DFT results

When ordered Hg0.5Zn0.5Se (P3m1) is calculated with Stillinger-Weber (force field), the incompressibility is 59 GPa.
When Co2VAsO7 (Cm) is calculated with PBE+U, the largest single-site spin moment (m_max) is 2.730 Bohr magnetons.
When CoNiSi2 (Pmc2_1) is calculated with GGA-PBE, the mean density of states in a window of roughly ±0.2 eV centred on EF is 0.337 states/eV per atom.
When TaWN2 (Imm2) (+1% biaxial strain in the (001) plane) is calculated with GGA-PBE, the mean density of states in a window of roughly ±0.2 eV centred on EF is 0.362 states/eV per atom, the average band velocity magnitude at EF is 5.273 10⁵ m/s, the strain energy Es is 4.909 meV atom⁻¹ and the half-trace of the in-plane stress tensor (compression negative) is 7.418 GPa.
When PbMgSeTe (R3m) (on the lattice of PbCdSeTe) is calculated with HSE, the calculated smallest valence-to-conduction band gap at the same k-point is 1.379 eV.
When VSn2NbSe8 (P2/m) is calculated with PBE+D3(BJ), the net magnetic moment μ is 0.14 μB/atom.
When ordered In0.5Ga0.25Al0.25N (P3m1) is calculated with r²SCAN, the calculated E_gap is 0.74 eV.
We ran GGA-PBEsol on NiZnGa2 (P-3m1) and found that its heat of formation is -0.16 eV atom⁻¹.
When ZrHfSiGe (Pmm2) is calculated with PET-OMat-S (machine-learned potential), the lowest optical-branch frequency at the BZ center (negative for an imaginary mode) is -58.07 1/cm.
When K2Na6Ni5O10 (Cm) is calculated with r²SCAN, the net magnetic moment μ is 0.09 μB/atom.
We ran GGA-PBE on MgLa2O4 (I4/mmm) and found that its calculated smallest valence-to-conduction band gap at the same k-point is 2.581 eV.
We ran GGA-PBEsol on nickeline (NiAs) (P6_3/mmc) (at 7.5 GPa) (remark: without LO-TO splitting) and found that its highest Γ-point phonon frequency is 324 1/cm.
We ran GGA-PBE on Hf2NbN3 (P-3m1) and found that its mean density of states in a window of roughly ±0.2 eV centred on EF is 0.333 states/eV per atom.
We ran GGA-PBEsol on CdAgPO4 (Cmcm) (-0.5% biaxial strain in the (001) plane) and found that its electron band mass is 0.35 m0.
When AlNbO4 (P-4m2) (at 8 GPa) is calculated with HSE06@PBE, the calculated E_gap is 4.34 eV.
When Hf2Zr4C3N3 (Cm) is calculated with GGA-PBEsol, the heat of formation is -1.49 eV atom⁻¹.
When Ba3ZrTi2O9 (Pmm2) is calculated with r²SCAN (remark: doubtful), the directionally averaged hole effective mass (harmonic mean) is 1.350 m0.
We ran SevenNet-l3i5+D3(BJ) (machine-learned potential) on ordered Cd0.5Zn0.5Se (P-4m2) and found that its isotropic shear modulus μ (Hill approximation) is 14.61 GPa, its Hill Young's modulus EH is 40.27 GPa, its ΔE (vs. R3m phase) is -11.86 meV atom⁻¹, its isotropic Poisson ratio (VRH) is 0.378, its longitudinal wave speed cL in a polycrystal is 3.697 km s⁻¹ and its polycrystalline transverse sound velocity is 1.638 km s⁻¹.
When Mn2PtPdNi4 (Pmmm) is calculated with r²SCAN, the mean density of states in a window of roughly ±0.2 eV centred on EF is 0.502 states/eV per atom, the spin polarisation of the electronic states near the Fermi level is -22.98 % and the largest single-site spin moment (m_max) is 3.747 Bohr magnetons.
When ordered Sc0.8In0.2N (R-3m) is calculated with MACE-MPA-0 (machine-learned potential), the heat of formation is -1.50 eV atom⁻¹.
When vacancy-ordered double perovskite Cs2TeCl6 (+2% biaxial strain in the (001) plane) is calculated with GGA-PBEsol, the V/N is 32.3 Å³/atom. Measurements on unstrained Cs2TeCl6 (Fm-3m) find a volume of 31.69 Å³/atom (diffraction).
When Ge2Au2Te5 (P-3m1) is calculated with LAK (remark: doubtful), the mean density of states in a window of roughly ±0.2 eV centred on EF is 0.381 states/eV per atom.
When CuZnO2 (P3m1) is calculated with GGA-PBEsol, the incompressibility is 149 GPa.
We ran r²SCAN on Cd6S5Se (P3m1) and found that its electron band mass is 0.15 m0.